DFT results

We ran PBEsol on trigonal K2PdC2 (P-3m1) (+1.5% [0001] uniaxial strain) and found that its electron effective mass is 0.39 electron masses.

When tetragonal Hf2TaWN2 (P4mm) is calculated with PBEsol, the bulk modulus is 175 GPa.

We ran MS2 on zinc-blende ZnSe (F-43m) and found that its electron effective mass is 0.12 electron masses. In the lab, it shows an electron mass of 0.14 m_e (zincblende, 300 K).

We ran PET-OMAD-S (machine-learned potential) on wurtzite AlN (P63mc) and found that its volume is 10.5 Å³ per atom. As measured, AlN (P63mc) has a volume of 10.43 Å³/atom (diffraction).

We ran LDA (VWN) on B3 aluminum phosphide (-1.5% isotropic strain within the (001) plane) and found that its hole mass (harmonic mean over directions) is 0.344 m_e.

When rhombohedral CdHgTe2 (R3m) is calculated with PBEsol, the density is 6.854 g/cm³, the mean distance to the nearest neighbour is 2.815 Å, the lattice constant a is 4.603 Å, the lattice constant c is 22.50 Å and the mean distance from the Hg site to its 4 nearest neighbours is 2.820 Å.

When B3 aluminum arsenide (-1% [001] uniaxial strain) is calculated with PBE+D3(BJ), the hole mass (harmonic mean over directions) is 0.240 m_e, the energy relative to the unstrained cell is 0.522 meV/atom and the uniaxial stress, positive in tension is -0.724 GPa.

When white tin (tin) (+2.4% biaxial (001) strain at constant perpendicular cell length) is calculated with PBEsol (remark: without LO-TO splitting), the highest zone-center phonon is 114 cm⁻¹. Experimentally, unstrained Sn (beta-Sn, body-centred tetragonal, I41/amd) has a highest zone-centre phonon of 125.1 cm⁻¹ (300 K, Raman scattering).

We ran PBEsol on cubic rubidium sulfide and found that its volume is 37.5 Å³ per atom. Experiment gives it a volume of 37.31 Å³/atom (diffraction).

When clausthalite (lead selenide) is calculated with PET-OMAD-S (machine-learned potential), the volume is 28.4 Å³ per atom. When it is measured, the volume is 28.71 Å³/atom (diffraction).

We ran PBEsol on AlB2-type yttrium diboride and found that its lattice constant a is 3.273 Å, its lattice constant c is 3.823 Å, its density is 5.174 g/cm³, its mean distance to the nearest neighbour is 2.156 Å and its mean distance from Y to its 12 nearest neighbours is 2.688 Å. Experimentally, YB2 (P6/mmm) has a = 3.298 Å (AlB2 type) and a density of 5.05 g/cm³ (AlB2 type, calculated from lattice parameters).

When fluorite-type mercuric fluoride is calculated with PBE, the volume is 14.9 Å³ per atom. Experiment gives it a volume of 14.17 Å³/atom (diffraction).

When AlB3As4 (P-43m) is calculated with PET-OMAD-S (machine-learned potential), the volume is 15.9 Å³ per atom.

We ran PET-OMAD-S (machine-learned potential) on PtHg2 (P4/mmm) and found that its volume is 21.7 Å³ per atom. Experimentally, PtHg2 (P4/mmm) has a volume of 21.33 Å³/atom (diffraction).

When cubic AlSb (aluminum antimonide) (F-43m) (+2.25% strain along the [111] axis, no transverse cell relaxation) is calculated with PET-OMat-S (machine-learned potential), the energy relative to the unstrained cell is 4.508 meV/atom and the uniaxial stress, positive in tension is 2.081 GPa.

We ran PBEsol on rhombohedral MgZnTe2 (R3m) and found that its volume is 30.6 Å³ per atom.